Calculated properties

compound & space group & system & functional & remark & result & measured \\
\hline
ordered ZnS0.5Se0.5 & R3m & - & PBEsol+D3(BJ) & - & cell volume per atom 20.1 Å3/atom & - \\
KCu2TaSe4 & Ama2 & -2% biaxial strain in the (010) plane & r²SCAN & - & calculated direct band gap 1.781 eV & - \\
Ti2Nb3Mo3 & Pmm2 & -1.2% biaxial strain in the (010) plane & r2SCAN+rVV10 & - & electronic DOS in a window of about ±0.2 eV centered on the Fermi energy 1.120 states/eV per atom & - \\
ZnSe & P4/nmm & - & PBE0 & - & calculated direct band gap 2.956 eV & ZnSe (F-43m): band gap = 2.58 eV (298 K, direct) \\
LaTiBiO6 & P312 & - & GGA-PBE & - & Voigt–Reuss–Hill shear modulus 44.94 GPa; Young's modulus (Voigt–Reuss–Hill average) 119.9 GPa; single-crystal elastic constant C11 211.3 GPa; single-crystal elastic constant C12 115.5 GPa; single-crystal elastic constant C13 81.64 GPa & - \\
NbZrHfN3 & P-3m1 & - & revPBE & - & electronic DOS in a window of about ±0.4 eV centered on the Fermi energy 0.397 states/eV per atom & - \\
hexagonal BN & - & +3.38% shear, axes [11-20] and [1-100] & GGA-PBE & doubtful & orientationally averaged effective hole mass (harmonic average) 0.953 m_e & - \\
VLaLiO4 & P4/nmm & ferromagnetically ordered & PBEsol+U & doubtful: it relaxed to a cell whose proportions differ from the given one's by over 8% & net magnetic moment μ 0.14 μ_B/atom & - \\
wurtzite LiCl & - & +4.5% shear, axes [0001] and [11-20] & LDA & - & ΔE vs. the undeformed cell 1.198 meV atom⁻¹; shear stress component 0.435 GPa & - \\
GaAsP2 & - & two-dimensional crystal, +0.75% uniaxial strain along the shortest lattice vector & GGA-PBEsol & doubtful & conduction band minimum below the vacuum level 5.19 eV & - \\
AlP & - & two-dimensional crystal & PW91 & - & ionisation energy 5.38 eV & - \\
Co2Zr & Fd-3m & (001) biaxial strain, ε = +0.5% & r²SCAN & - & electronic DOS in a window of about ±0.2 eV centered on the Fermi energy 1.221 states/eV per atom; ΔE vs. the undeformed cell 0.654 meV atom⁻¹; mean in-plane normal stress in the tension-positive convention 1.499 GPa & - \\
CrZrHfN3 & P3m1 & - & BLYP & - & net magnetic moment μ 0.00 μ_B/atom & - \\
ZnSiO3 & Cm & - & GGA-PBEsol & - & cell volume per atom 10.0 Å3/atom & ZnSiO3 (C2/c): volume = 11.05 Å³/atom (diffraction) \\
HfSiC2 & R3m & - & PET-OMat-S (machine-learned potential) & - & frequency of the lowest Γ-point optical mode (negative values denote imaginary frequencies) 127.8 1/cm & - \\
CrBaCsO3 & Cmce & - & PBE+U & - & maximum spin magnetic moment on a single atom 3.000 μ_B & - \\
ZrSi2O6 & C2 & - & HSE03 & - & calculated direct band gap 6.759 eV & - \\
Cu4RbS3 & P4/mmm & - & GGA-PBE & - & electronic DOS in a window of about ±0.2 eV centered on the Fermi energy 0.517 states/eV per atom & - \\
FeBi2ScO6 & R3 & - & SevenNet-0 (machine-learned potential) & - & cell volume per atom 13.5 Å3/atom & - \\
Au & Fm-3m & - & GGA-PBE & - & single-crystal elastic constant C44 26.20 GPa; νH 0.437; longitudinal acoustic velocity (polycrystalline average) 3.005 km/s; shear sound speed (polycrystalline) 1.003 km/s; elastic-constant Debye temperature TD 129.7 K & C44 = 42.6 GPa (single crystal, 300 K), Poisson's ratio = 0.42, longitudinal speed of sound = 3240 m/s, or 3.24 km/s (293 K, hard drawn), transverse speed of sound = 1190 m/s, or 1.19 km/s (fcc), Debye temperature = 170 K (approximate) \\
Ac3Ge & P63/mmc & - & PET-OMat-S (machine-learned potential) & - & single-crystal elastic constant C44 15.65 GPa; νH 0.406 & - \\
OsTiP & P-62m & (10-10) biaxial strain, ε = -3% & r²SCAN & - & cell volume per atom 13.4 Å3/atom & - \\
gray selenium (Se) & - & (0001)-plane biaxial strain: +2.4%, cell clamped out of plane & PBE+D3(BJ) & - & calculated direct band gap 0.638 eV & unstrained Se (P3221): smallest direct gap = 1.95 eV (at an unstated temperature) \\
Ta2O5 & Pbam & - & HSE06@PBE & - & calculated direct band gap 4.801 eV & Ta2O5 (Amm2): band gap = 4.0 eV (powder, diffuse reflectance) \\